| compound | space group | system | functional | remark | result | expt. |
|---|---|---|---|---|---|---|
| phenacite-type Ge$_3$N$_4$ | - | +1.5% biaxial strain parallel to (0001), zero out-of-plane strain | PBEsol | - | mean distance to the nearest neighbour 1.853 Å; shortest distance from N to its first shell of neighbours 1.852 Å; longest distance from N to its first shell of neighbours 1.870 Å | - |
| tetragonal BaTiO3 | P4mm | - | GLLB-SC | doubtful | mean electron effective mass 0.88 electron masses | electron mass 6.5 m_e |
| InGa3Te4 | P3m1 | +2% uniaxial strain along [1-100], other dimensions held | PBE+D3(BJ) | - | energy relative to the unstrained cell 2.341 meV/atom; uniaxial stress, positive in tension 1.276 GPa | - |
| Cs$_2$Se$_3$Sn | C2/m, no. 12 | - | PBE0 | - | calculated smallest direct gap 3.485 eV | - |
| AlInN$_2$ | R3m, no. 160 | - | PBEsol | - | volume 12.9 Å³ per atom | - |
| GeO$_4$Si | P2$_1$, no. 4 | P = 12 GPa | PBEsol | - | longest distance from Si to its first shell of neighbours 1.632 Å; change in volume -27.55 % | - |
| AlN | P63/mmc | - | PBE+D3(BJ) | - | transverse speed of sound in a polycrystal 6.954 km/s; elastic Debye temperature 1124 K | AlN (P63mc): transverse speed of sound 6.27 km/s (ceramic, density 3.23 g/cm3); AlN (wurtzite, P63mc): Debye temperature 962 K (for T < 300 K) |
| B4N3P | P-43m | - | PBE0 | - | calculated band gap 3.68 eV | - |
| wurtzite CuCl | P63mc | +1% uniaxial strain along [1-100] | PBE+D3(BJ) | - | calculated band gap 1.07 eV | unstrained CuCl (phase not stated): band gap 3.4 eV (4.2 K, direct) |
| Co$_3$GeRuSi$_3$ | R3, no. 146 | +0.8% uniaxial strain parallel to [11$\bar{2}$0] | PBE | - | volume 12.0 Å³ per atom | - |
| CdHfO$_3$ | R3c, no. 161 | - | HSE06@PBE | - | calculated smallest direct gap 4.024 eV | - |
| Al$_2$NiTa | I4/mmm, no. 139 | - | MACE-MPA-0 (machine-learned potential) | doubtful: it relaxed to a cell whose proportions differ from the given one's by over 8% | longitudinal speed of sound in a polycrystal 4.588 km/s; transverse speed of sound in a polycrystal 1.602 km/s; elastic Debye temperature 223.9 K | - |
| MgO$_5$Zn$_4$ | R3m, no. 160 | - | PBE | - | formation energy -1.67 eV per atom | - |
| CaO$_3$Zr | P4mm, no. 99 | - | PBEsol | doubtful: the cell is unstable against strain in DFT | elastic constant C11 239.7 GPa; elastic constant C12 58.86 GPa; elastic constant C13 94.56 GPa; elastic constant C33 139.3 GPa; elastic constant C44 -9.80 GPa | - |
| Cd$_2$HgSe$_4$Zn | P3m1, no. 156 | - | PBEsol | doubtful: the gap is so narrow that the bands may be crossed or inverted | calculated smallest direct gap 0.057 eV | - |
| Cd$_2$MgTe$_4$Zn | Aem2, no. 39 | - | PBEsol | doubtful: it includes the strain energy of another functional's geometry | formation energy -0.47 eV per atom | - |
| Ga$_3$InP$_4$ | R3m, no. 160 | under biaxial strain of -3% in the (0001) plane | PBEsol | doubtful | mean electronic relative permittivity 10.77; long-wavelength refractive index (mean over directions) 3.282 | - |
| Ba$_3$O$_9$Ru$_2$Sn | Cmmm, no. 65 | - | SevenNet-l3i5 (machine-learned potential) | without LO-TO splitting | highest zone-center phonon frequency 637 cm⁻¹ | - |
| AlGaP$_2$ | F$\bar{4}$3m, no. 216 | - | GFN1-xTB (tight binding) | - | energy relative to the P-4m2 order 3.869 meV/atom | - |
| BaBiMnP | I4/mmm, no. 139 | - | HSE06 | - | largest spin moment on one atom 4.100 μB | - |
| Cd$_2$SSe | R3m, no. 160 | - | HSE06 | - | calculated smallest direct gap 1.721 eV | - |
| GeSi3O8 | C2/m | - | PBEsol | - | volume 8.2 Å³ per atom | - |
| In$_6$SSe$_5$ | - | two-dimensional crystal | PBE0@PBE | doubtful | ionization potential 6.91 eV | - |
| BiScH6 | Fm-3m | - | SCAN | - | calculated smallest direct gap 2.168 eV | - |
| AlGa$_2$In$_3$N$_6$ | P3m1, no. 156 | - | PET-OMat-S+D3(BJ) (machine-learned potential) | - | volume 13.4 Å³ per atom | - |
| Nb$_3$O$_8$Ti | Immm, no. 71 | - | r2SCAN | - | longest distance from Ti to its first shell of neighbours 1.993 Å | - |
| NaSe$_2$Tl | I$\bar{4}$m2, no. 119 | - | PBEsol | doubtful | mean Fermi velocity 8.699 10⁵ m/s | - |
| CdGeO$_4$Zn | Imma, no. 74 | under biaxial strain of +0.5% in the (010) plane | MACE-MPA-0 (machine-learned potential) | - | volume 12.2 Å³ per atom | - |
| ClLi | P6$_3$mc, no. 186 | +0.8% uniaxial strain parallel to [0001] | RPBE | - | calculated band gap 6.08 eV | unstrained ClLi (NaCl structure, Fm-3m): band gap 9.5 eV (approximate value) |
| CoFeGeSi | P2$_1$, no. 4 | under biaxial strain of +1.5% in the (001) plane | rSCAN | - | largest spin moment on one atom 1.083 μB; energy relative to the unstrained cell 5.453 meV/atom; mean in-plane stress, positive in tension 4.710 GPa | - |
| B2 AgMg | - | - | LDA | - | volume 17.0 Å³ per atom | volume 18.00 Å³/atom (diffraction) |
| Nb$_3$O$_8$W | Cmmm, no. 65 | under biaxial strain of -1% in the (010) plane | r2SCAN | - | lattice constant a 6.917 Å; lattice constant b 7.044 Å; lattice constant c 5.641 Å; density 7.136 g/cm³; mean distance to the nearest neighbour 1.990 Å; shortest distance from Nb to its first shell of neighbours 1.990 Å | - |